First-principles data

Task: estimate the WC result for CuPt-ordered InAlP<sub>2</sub> (remark: doubtful: it includes the strain energy of another functional's geometry).
Answer: E<sub>rel</sub> (reference: P3m1 ordering, 17% unlike pairs) -3.965 meV/atom

Q: What does SevenNet-0 (machine-learned potential) give for KLaCd<sub>2</sub>O<sub>4</sub> in P4/mmm (+0.5% axial strain in the [100] direction)?
A: The strain energy is 0.121 meV/atom and the uniaxial stress (tension positive) is 0.460 GPa.

In the lab, unstrained Ca2PI (R-3m) shows a volume of 29.75 Å³/atom (diffraction).
Task: estimate the PBE+D3 result for Ca2PI in R-3m (+2.4% uniaxial strain along [11-20]).
Answer: cell volume per atom 29.5 Å³/atom

Q: What does PBE give for PbHfO<sub>2</sub>S in P4/mmm (remark: without LO-TO splitting)?
A: The top zone-centre optical mode is 454 cm^-1.

Q: What does LDA give for HfZr3O8 in C2/m (at 16 GPa) (remark: doubtful)?
A: The harmonic mean of the directional hole effective masses is 0.695 m0.

Experiment gives PtSe2 (P-3m1) a volume of 20.18 Å³/atom (diffraction).
Q: What does rev-vdW-DF2 give for 1T-PtSe<sub>2</sub> in P-3m1?
A: The cell volume per atom is 20.5 Å³/atom.

Q: What does PBE give for GeSi2O6 in C2 (-2% uniaxial strain along [001])?
A: The lowest Γ-point phonon frequency excluding acoustic modes (imaginary reported as negative) is 114.5 cm^-1.

Task: estimate the LDA result for Cu in Fm-3m.
Answer: density of states within about 0.2 eV of the Fermi energy 0.286 states/eV per atom and average band velocity magnitude at E<sub>F</sub> 11.29 10⁵ m/s

Experiment gives LaAlO3 (Pm-3m) a volume of 11.08 Å³/atom (diffraction).
Task: estimate the PBE+D3(BJ) result for LaAlO<sub>3</sub> in R3m.
Answer: cell volume per atom 13.5 Å³/atom

Task: estimate the PBE result for Hg<sub>2</sub>CdTe<sub>3</sub> in Imm2.
Answer: formation energy per atom -0.26 eV/atom

Q: What does HSE06@PBE give for WMoO<sub>6</sub> in Cmm2?
A: The calculated band gap is 2.74 eV.

Q: What does PBE+D3(BJ) give for thortveitite-type Cd2As2O7 in C2/m?
A: The harmonic mean of the directional hole effective masses is 1.635 m0.

Task: estimate the PBE0 result for Ga<sub>3</sub>As<sub>2</sub>Sb in Imm2.
Answer: calculated smallest valence-to-conduction band gap at the same k-point 1.688 eV

Task: estimate the HSE06@PBE result for PbZrO<sub>3</sub> in Amm2 (biaxial ε<sub>∥</sub> = +0.8%, (001) plane).
Answer: calculated band gap 3.66 eV

Q: What does PBEsol give for SnPbSeTe in P4/mmm (+1.5% axial strain in the [001] direction)?
A: The calculated band gap is 0.00 eV.

Task: estimate the PBEsol result for Al<sub>3</sub>P<sub>2</sub>As in Imm2.
Answer: lowest Γ-point phonon frequency excluding acoustic modes (imaginary reported as negative) 105.8 cm^-1, ⟨ε<sub>∞</sub>⟩ 8.721 and static refractive index n(0) averaged over directions 2.953